compound  space group  case  lab value  theory  remark  result
Li2Si3O7  Pbcm  -  volume = 11.95 Å³/atom (298 K, diffraction)  r²SCAN+rVV10  -  atomic volume 11.8 Å3/atom
Ti₂ZrRuN₄  P6̄m2, No. 187  at 3 GPa  -  DFT-HSE06  -  electronic DOS in a window of about ±0.2 eV centered on the Fermi energy 0.574 states/eV per atom
NiCdF6  R-3  +2% uniaxial strain along [0001], other dimensions held  -  DFT-HSE06  -  computed E_gap 3.83 eV
B2 CoFe  Pm-3m  +0.8% uniaxial strain along [001]  unstrained CoFe (Pm-3m): ordered moment = 2.9 μB (for Fe)  HSE12s  -  electronic DOS in a window of about ±0.2 eV centered on the Fermi energy 0.117 states/eV per atom; spin polarization around the Fermi energy 97.84 %; maximum atom-resolved spin moment 3.451 μB
MgBe₂S₃  Cc, No. 9  -  -  DFT-PBEsol  -  onset of the high-absorption region (α ≥ 10/μm) 4.627 eV; reflectivity at 589 nm 17.50 %; RI at 589 nm 2.438; Im(ñ) at 589 nm 0.000; RI at 193 nm 3.324; Im(ñ) at 193 nm 2.254
K₂ZrPoO₆  Fm3̄m, No. 225  -  -  PET-MAD-S 1.6 (machine-learned potential)  without LO-TO splitting  highest optical phonon frequency at Γ 808 cm⁻¹
MgCd₃Zn₂S₆  P3m1, No. 156  (112̄0) in-plane biaxial strain of -1%  -  DFT-HSE06  -  electron band mass 0.21 m₀
coesite (silicon dioxide)  -  -  SiO2 (amorphous, fused silica): band gap = 9.0 eV (298 K)  vdW-DF-cx  -  computed E_gap 5.76 eV
ScCsSe₂  R3̄m, No. 166  -  -  PET-OMat-S (machine-learned potential)  -  atomic volume 29.8 Å3/atom
Hf₆P₂As  P6̄2m, No. 189  -  -  PET-OMat-S (machine-learned potential)  -  heat of formation -0.82 eV per atom
Cd₂STe  I4̄2d, No. 122  -  -  DFT (LDA)  doubtful: the result may owe much to the strain of another method's geometry  computed smallest valence-to-conduction band gap at the same k-point 0.437 eV
Hf₅ZrGa₂O₂  Amm2, No. 38  -  -  MACE-MPA-0 (machine-learned potential)  -  heat of formation -1.35 eV per atom
Lu₃O  P6₃/mcm, No. 193  -  -  SevenNet-0 (machine-learned potential)  -  atomic volume 23.1 Å3/atom
In₃Y₄BN₈  P3m1, No. 156  at 10 GPa  -  DFT-r2SCAN  -  hole effective mass (harmonic mean over directions) 4.471 m₀
MoNi4Pd2Zn  P-4m2  -  -  MGGAC  -  computed E_gap 0.00 eV
Cu₅Ni  P4/mmm, No. 123  -  -  PET-OMat-S (machine-learned potential)  -  atomic volume 11.6 Å3/atom
Hf3TiFe8  R3m  +1.5% biaxial strain in the (10-10) plane, other dimensions held  -  DFT-PBEsol  doubtful  electronic DOS in a window of about ±0.4 eV centered on the Fermi energy 0.919 states/eV per atom; spin polarization around the Fermi energy -10.87 %; maximum atom-resolved spin moment 1.844 μB; strain energy 7.660 meV atom⁻¹; mean in-plane stress σ∥ (positive = tensile) 5.975 GPa
BiScTe₃  R3m, No. 160  -  -  PET-OMAD-S (machine-learned potential)  -  heat of formation -0.33 eV per atom
Ga₈Te₅Se₃  Pm, No. 6  Pm configuration, 19% heteroatomic pairs  -  PBEsol+D3(BJ)  doubtful: it includes the strain energy of another functional's geometry  heat of formation -0.33 eV per atom
MgHf₄InC₂  P6̄m2, No. 187  -  -  DFT-r2SCAN  -  electronic DOS in a window of about ±0.2 eV centered on the Fermi energy 0.434 states/eV per atom
Fe₅PtPd₃Ni  P4mm, No. 99  -  -  SevenNet-l3i5 (machine-learned potential)  -  atomic volume 13.6 Å3/atom
ScNiO₃  R3̄c, No. 167  -  -  PBEsol+DMFT  -  computed E_gap 0.00 eV
Mo4S3  R-3m  -  -  r²SCAN+rVV10  -  density 7.181 g/cc; average distance from each atom to its closest neighbor 2.428 angstrom; cell length a 3.110 angstrom; unit cell dimension c 39.76 angstrom; mean first-shell distance at the Mo site 2.467 angstrom
In₂Al₄As₅Bi  P3m1, No. 156  -  -  SOGGA  -  lowest zone-centre optic mode frequency (negative when imaginary) 27.43 cm⁻¹